SevenNet-0 (machine-learned potential) gives GaIn4P4Sb in Imm2, #44 an atomic volume of 27.0 Å³ per atom.

DFT (LDA) gives Ag3Ni2Co3 in Cmmm, #65 an atomic volume of 12.3 Å³ per atom.

SevenNet-l3i5 (machine-learned potential) predicts that GaAl3In6P10 in Pm, #6 has an atomic volume of 24.1 Å³ per atom.

DFT-PBEsol predicts that CsCo2S2 in I4/mmm has an atomic volume of 18.7 Å³ per atom.

DFT-HSE06 predicts that Fr2NiH3F in Fmm2 has an atomic volume of 24.7 Å³ per atom.

DFT-PBEsol gives PtIrRaSe5O in P1, #1 an atomic volume of 24.7 Å³ per atom.

DFT-r2SCAN gives ZnSrO2 in Pnma, #62 an atomic volume of 13.7 Å³ per atom. In experiments on it, the volume is 13.90 Å³/atom (diffraction).

PET-OMat-S (machine-learned potential) gives CdCu2SiS3Se in Cm, #8 an atomic volume of 20.3 Å³ per atom.

DFT-HSE06 predicts that In2Rb2As2O in C2/m, #12 has an atomic volume of 28.0 Å³ per atom.

HSEsol gives Au5Ru4 in I4/mmm, #139 an atomic volume of 15.2 Å³ per atom.

DFT-PBEsol predicts that PbSi8C in Cm, #8 (remark: doubtful: the cell's symmetry or starting geometry may have kept it from a lower structure) has an atomic volume of 19.5 Å³ per atom.

SevenNet-l3i5 (machine-learned potential) gives Ag2CsBr2Cl in Ama2, #40 an atomic volume of 36.0 Å³ per atom.

DFT-r2SCAN gives TaTi5Sb2 in P-4m2, #115 an atomic volume of 17.8 Å³ per atom.

DFT-PBEsol predicts that ZnCu3Ca2 in P63/mmc, #194 has an atomic volume of 17.2 Å³ per atom.

DFT-r2SCAN predicts that Bi3Y4PS4 in I-42m, #121 has an atomic volume of 24.0 Å³ per atom.

PET-OMAD-S (machine-learned potential) predicts that Ta2CN in P-6m2 has an atomic volume of 11.0 Å³ per atom.

DFT-PBEsol predicts that Al7P4Sb3 in R3 has an atomic volume of 23.8 Å³ per atom.

DFT-PBEsol gives Ti2ZrHf3N4 in Cm, #8 an atomic volume of 12.9 Å³ per atom.

optB86b-vdW gives NiSe2 in P-3m1, #164 an atomic volume of 17.9 Å³ per atom. In the lab, NiSe2 (Pa-3) shows a volume of 17.65 Å³/atom (diffraction).

MACE-MPA-0 (machine-learned potential) gives Fe6PdNi5 in Cmmm an atomic volume of 11.8 Å³ per atom.

DFT-r2SCAN predicts that Sr4Se3 in C2/m has an atomic volume of 34.9 Å³ per atom.

DFT-r2SCAN predicts that In3NAsSb in Cm, #8 has an atomic volume of 25.8 Å³ per atom.

DFT-PBEsol gives TiRu2Co2Rh3 in Pmm2, #25 an atomic volume of 13.0 Å³ per atom.

Tersoff (force field) gives ordered Si0.375Ge0.625 in Amm2, #38 an atomic volume of 23.0 Å³ per atom.